First-principles data

| Formula | Space group | Case | Theory | Result | experiment |
|---|---|---|---|---|---|
| Ca2MgH6 | P-3m1 | - | DSH | theoretical Eg (direct) 4.430 eV | - |
| NaSbF6 | R-3 | - | r2SCAN meta-GGA | theoretical Eg (direct) 6.162 eV | - |
| CdHfN2 | R-3m | +0.8% biaxial strain in the (0001) plane | HSE06 hybrid DFT | theoretical Eg (direct) 3.307 eV; E(ε) − E(0) 2.209 meV/atom; average in-plane stress (σxx + σyy)/2 (tensile > 0) 3.687 GPa | - |
| CuPN2 | I-42d | - | GAM | theoretical Eg (direct) 2.504 eV | - |
| AgCu2PS4 | Pmn21 | +2.4% uniaxial strain along [010], other dimensions held | r2SCANh | theoretical Eg (direct) 2.290 eV | - |
| TiSiC2 | R3m | at 4.5 GPa | r2SCAN-L | theoretical Eg (direct) 1.506 eV | - |
| zinc-blende BP | F-43m | - | rSCAN | theoretical Eg (direct) 3.586 eV | BP (F-43m): smallest direct gap 4.25 eV (film, photo- and electroreflectance) |
| YHAt2 | P63/mmc | - | LDA (VWN) | theoretical Eg (direct) 2.554 eV | - |
| SrPbO2 | Pmmn | on the lattice of SrSnO2 | DD-r2SCANH | theoretical Eg (direct) 2.845 eV | - |
| CdZnO2 | Pmn21 | - | PBEsol+U | theoretical Eg (direct) 0.357 eV | - |
| BiGaO2S | P4mm | - | HSE06 hybrid DFT | theoretical Eg (direct) 3.438 eV | - |
| Cs2NaAsF6 | Fm-3m | - | DD-RSH-CAM | theoretical Eg (direct) 8.484 eV | - |
| Sr2MgPbS4 | P2/m | - | HSE06 hybrid DFT | theoretical Eg (direct) 3.023 eV | - |
| Cd4HgTe5 | I-4m2 | - | r2SCAN meta-GGA | theoretical Eg (direct) 0.768 eV | Cd4HgTe5 (alloy, F-43m): band gap 1.05 eV (300 K, optical transmission) |
| K2CdSiSe4 | I-42m | on the lattice of K2CdSiTe4 | DD-RSH-CAM | theoretical Eg (direct) 3.533 eV | - |
| Mg3HgSe2Te2 | P3m1 | on the lattice of Cd3HgSe2Te2 | MS2 | theoretical Eg (direct) 0.804 eV | - |